Computed values

At the DFT-PBE level, a free-standing 2D crystal of GeSb2Te4 (biaxially strained in plane by +1.5%) (remark: doubtful: the gap is so narrow that the bands may be inverted) shows an electron effective mass of 0.09 m0. At the DFT-PBE level, SrZn2Si2 (P-3m1, no. 164) shows a V/N of 22 Å3/atom. At the DFT-PBEsol level, a free-standing 2D crystal of Bi2BrICl4 (biaxially strained in plane by +0.5%) shows an electron effective mass of 0.68 m0. At the MACE-MPA-0 (machine-learned potential) level, RuCoNiSi6 (P3m1, no. 156) shows a GH of 33.63 GPa, an E_Hill of 94.56 GPa, a second-order elastic constant C11 of 210.2 GPa, a second-order elastic constant C12 of 138.3 GPa, a second-order elastic constant C13 of 142.1 GPa and a second-order elastic constant C33 of 251.2 GPa. According to DFT (r2SCAN), HfWN2 (P3m1) (remark: doubtful: it includes the strain energy of another functional's geometry) has a formation energy from the elements of -0.8 eV/atom. At the MACE-MPA-0 (machine-learned potential) level, Mn4Se3Te (Pmm2, no. 25) shows a bulk modulus B0 of 49 GPa. At the DFT-PBE level, ZrW2TiSi4 (Pm, no. 6) (under biaxial strain of -1.5% in the (001) plane) shows a unit-cell parameter a of 4.851 Å, a unit-cell parameter b of 3.922 Å, a c of 6.310 Å, a volumetric mass density of 8.564 g cm⁻³, an avg. NN distance rNN of 2.498 Å and a shortest W–X distance (X in the first shell) of 2.536 Å. According to DFT-PBE, HfTaCN (P3m1, no. 156) has a formation energy from the elements of -0.7 eV/atom. According to hybrid DFT (HSE06), La2TaNbO8 (P2, no. 3) (lattice parameters set to Lu2TaNbO8 values) has a calculated minimum direct energy gap of 5.370 eV. According to hybrid DFT (HSE06), a free-standing 2D crystal of SnSe2 has an IP of 6.6 eV. According to EAM (force field), Zr4Al3 (P6/mmm) (+2.4% biaxial strain in the (0001) plane) (remark: doubtful: it relaxed to a cell whose proportions differ from the given one's by over 8%) has a V/N of 21 Å3/atom. According to DFT (LDA), Li8VO6 (R-3, no. 148) has a V/N of 8 Å3/atom. According to vdW-DF2, HfAuGe (I4/mmm, no. 139) (remark: doubtful: it includes the strain energy of another functional's geometry) has a formation energy from the elements of 0.0 eV/atom. At the DFT-PBE level, IrRu2Ni (P-6m2) shows a ρλ perpendicular to the c-axis of 5.529 10⁻¹⁶ Ω m² and an out-of-plane (c-axis) ρλ product of 6.595 10⁻¹⁶ Ω m². According to DFT-PBEsol, LiIn3 (Pm-3m, no. 221) (lattice parameters set to YIn3 values) has a longitudinal sound velocity vl (polycrystalline) of 2.663 km s⁻¹, a transverse wave speed cT in a polycrystalline solid of 1.271 km s⁻¹ and a θD from the mean sound velocity of 148.0 K. At the DFT-PBE level, Mo2Fe2N (P4/mmm, no. 123) (remark: doubtful: it includes the strain energy of another functional's geometry) shows a formation energy from the elements of 0.0 eV/atom. At the GFN1-xTB (tight binding) level, WMoS2Se2 (P3m1, no. 156) (under biaxial strain of -2.4% in the (0001) plane) (remark: without LO-TO splitting) shows a maximum zone-center phonon frequency (no LO-TO splitting) of 432 cm⁻¹. At the DFT-PBE level, YVO3 (Imma, no. 74) (+2% [010] uniaxial strain, lateral dimensions fixed) shows a magnetization M of 0.4 μ_B/atom. According to DFT-PBE, BiIn3O6 (R3, no. 146) (uniaxially strained by +1% along [11-20]) has a V/N of 14 Å3/atom. At the DFT-PBEsol level, Y2CoGa8 (P4/mmm, no. 123) shows a V/N of 18 Å3/atom. At the DFT-PBEsol level, MnNi4Co5 (P3m1, no. 156) (uniaxially strained by -3% along [1-100]) shows a magnetization M of 0.9 μ_B/atom. At the MACE-MPA-0 (machine-learned potential) level, RbInClBr (P4mm, no. 99) shows a formation energy from the elements of -1.4 eV/atom. According to DFT-PBEsol, TiPtNi2Si4 (Pm, no. 6) (uniaxially strained by -0.75% along [001]) has a unit-cell parameter a of 5.635 Å, a unit-cell parameter b of 3.099 Å, a c of 6.119 Å, a volumetric mass density of 7.347 g cm⁻³, an avg. NN distance rNN of 2.358 Å and a shortest Ni–X distance (X in the first shell) of 2.305 Å. According to DFT-PBEsol, Bi3Sb (R3m) (+1.5% biaxial strain in the (0001) plane, other dimensions held) has a lowest Γ-point phonon frequency excluding acoustic modes (imaginary reported as negative) of 44.53 cm⁻¹. At the EAM (force field) level, FeMo2 (P-3m1, no. 164) (P-3m1-type order, 42% pairs of dissimilar atoms) shows a ΔE relative to the P-3m1 ordered structure (50% unlike pairs) of 13.31 meV per atom. According to DFT-PBEsol, cubic perovskite CsCaF3 (Pm-3m) (remark: doubtful) has a directional harmonic mean hole mass ⟨1/mh*⟩⁻¹ of 3.147 m0. According to DFT-PBE, Fe2Co3Ni3 (P-4m2, no. 115) has a volumetric mass density of 8.704 g cm⁻³, an avg. NN distance rNN of 2.487 Å, a unit-cell parameter a of 3.560 Å, a c of 6.992 Å and a Ni-site bond length averaged over the 12 nearest neighbours of 2.503 Å. At the DFT-PBEsol level, cubic Ag2O (Pn-3m, no. 224) shows a V/N of 17 Å3/atom. Measurements on it find a volume of 17.50 Å³/atom (diffraction). At the HSE06@PBE level, Cs2GeSnCl6 (P4/mmm, no. 123) shows a calculated band gap Eg of 0.8 eV. According to DFT-PBE, CuMnSb (I-4m2, no. 119) (uniaxially strained by +2% along [110]) has an electronic density of states near the Fermi level (within about 0.4 eV) of 0.375 states/eV per atom, a largest single-site spin moment (m_max) of 3.945 μ_B, a total energy per atom referenced to zero strain of 0.977 meV per atom and a uniaxial stress (tension positive) of 0.956 GPa. Experimentally, unstrained CuMnSb (cubic half-Heusler, F-43m) has an ordered moment of 3.95 μB (for Mn). At the DFT-PBEsol level, Ni2PAs (C2/m, no. 12) shows a calculated band gap Eg of 0.0 eV. At the SevenNet-l3i5 (machine-learned potential) level, Zr3TiO8 (I-42m) shows a V/N of 11 Å3/atom.